Ba2 O1 Sn1 Sr1 (space group P4/mmm) was studied in PBEsol, where its lowest ω_opt(Γ) (< 0 if imaginary) equals 50.48 cm⁻¹.
xenotime-type LuPO4 was studied in r2SCAN, where its formation energy per atom equals -3.31 eV/atom. Measurements on LuPO4 (I41/amd) find a formation enthalpy of -1956 kJ/mol (powder, 298.15 K, oxide-melt solution calorimetry).
MgSnN2 (space group Cm) was studied in r2SCAN (remark: doubtful), where its average high-frequency dielectric constant equals 5.916 and its polarization-averaged long-wavelength refractive index equals 2.432.
Within PBEsol, Ir1 Na1 Se2 (space group R-3m) is found to have a maximum zone-centre phonon frequency ω_max of the modelled cell of 220.7 cm⁻¹.
Cu1 In2 (space group Fm-3m) was studied in r2SCAN, where its C44 equals 34.63 GPa, its polycrystalline Poisson's ratio ν (Hill average) equals 0.286, its polycrystalline longitudinal sound velocity equals 3.782 km/s, its polycrystalline transverse sound velocity equals 2.070 km/s and its Debye temperature ΘD from the average sound velocity equals 249.8 K.
ordered Ge0.5Si0.5C (space group R3m) (+0.5% strain applied along the [0001] axis) was studied in PBEsol, where its energy relative to the unstrained structure equals 0.392 meV per atom and its σ_uniaxial (tensile > 0) equals 2.252 GPa.
Within LDA, YScIn6 (space group P4/mmm) is found to have a near-Fermi-level density of states (DOS, window half-width ≈ 0.2 eV) of 0.548 states/eV per atom.
Ge1 Ni1 Pd5 Si2 (space group Amm2) was studied in HSE06, where its theoretical energy gap equals 0.00 eV.
Within LDA, ordered Ga0.25Al0.75As0.5Sb0.5 (space group Cm) is found to have a formation energy per atom of -0.29 eV/atom.
Al1 Bi2 O6 Sc1 (space group Cm) was studied in r²SCAN+D3(BJ), where its volume per atom equals 13.0 Å^3/atom.
ordered InP0.5Sb0.5 (space group P3m1) was studied in r2SCAN, where its lowest ω_opt(Γ) (< 0 if imaginary) equals 25.26 cm⁻¹, its mean phonon thermal conductivity κph at a temperature of 300 K equals 9.118 W m⁻¹ K⁻¹, its 300 K lattice thermal conductivity (LTC) transverse to the c axis equals 10.83 W m⁻¹ K⁻¹ and its isotropic average of the lattice thermal conductivity tensor at 300 K in the absence of isotopic disorder equals 9.148 W m⁻¹ K⁻¹.
Ba3SrSi2S8 (space group C2) was studied in HISS, where its theoretical energy gap equals 4.56 eV.
Within PBEsol, As1 P1 Si1 Zn1 (space group Cc) (remark: doubtful) is found to have a static dielectric constant of 13.4.
Ta3 Te1 (space group Pm-3n) was studied in LDA, where its polycrystalline Poisson's ratio ν (Hill average) equals 0.296, its polycrystalline longitudinal sound velocity equals 4.567 km/s, its polycrystalline transverse sound velocity equals 2.457 km/s and its Debye temperature ΘD from the average sound velocity equals 314.3 K.
Within PBEsol, FrNa2AsS4 (space group I-42m) is found to have a lowest ω_opt(Γ) (< 0 if imaginary) of 40.77 cm⁻¹, an average high-frequency dielectric constant of 3.983, a polarization-averaged long-wavelength refractive index of 1.996 and a Δn (ne − no) of 0.025.
Within r²SCAN+D3(BJ), Ge1 K2 Na2 O4 (space group C2/m) (remark: without LO-TO splitting) is found to have an ω_max(Γ) of 563 cm⁻¹.